* ordered Sc0.5In0.5N [P3m1]: PW91 calculated E_gap 1.37 eV
* tantalum pentoxide [Pmm2], uniaxial [001] strain of +0.5%: r²SCAN maximum first-shell Ta–neighbour separation r_max 2.374 Å, average transverse strain -0.183 %
* CGe2NbSi2 [P3m1]: PBE (remark: doubtful) electronic DOS in a window of about ±0.2 eV centered on the Fermi energy 0.380 states/eV per atom
* delta-niobium nitride: AM05 isotropic Poisson ratio (VRH) 0.319, polycrystalline longitudinal elastic wave velocity v_l 7.851 km/s, polycrystalline shear wave velocity 4.047 km/s, Debye temperature (elastic) 615.3 K; vs experimental value: Poisson's ratio = 0.26 (sound velocity), Debye temperature = 363 K (calorimetric, heat capacity); NbN (hexagonal epsilon-NbN, P63/mmc): longitudinal speed of sound = 8.77 km/s (ceramic, 300 K, ultrasonic interferometry), transverse speed of sound = 4.91 km/s (ceramic, 300 K, ultrasonic interferometry)
* ordered W0.5Mo0.5S2 [P-6m2], +1.5% biaxial strain in (0001), no Poisson relaxation: PBE0@PBE calculated direct gap E_g,dir 2.736 eV; vs experimental value: unstrained W0.5Mo0.5S2 (alloy, P63/mmc): smallest direct gap = 1.92 eV (80 K, reflectance)
* Ag4S4Ti [I-42m]: MACE-MPA-0 (machine-learned potential) elastic modulus C44 10.14 GPa, isotropic Poisson ratio (VRH) 0.359, polycrystalline longitudinal elastic wave velocity v_l 3.399 km/s, polycrystalline shear wave velocity 1.595 km/s, Debye temperature (elastic) 188.8 K
* CaGa2 [P6_3/mmc]: PET-OMat-S (machine-learned potential) (remark: without LO-TO splitting) top zone-centre optical mode 224 cm⁻¹
* Ir2MoSi2Zr [Pmc2_1], at 4 gigapascals: CHGNet 0.3.0 (machine-learned potential) atomic volume 15.0 Å3/atom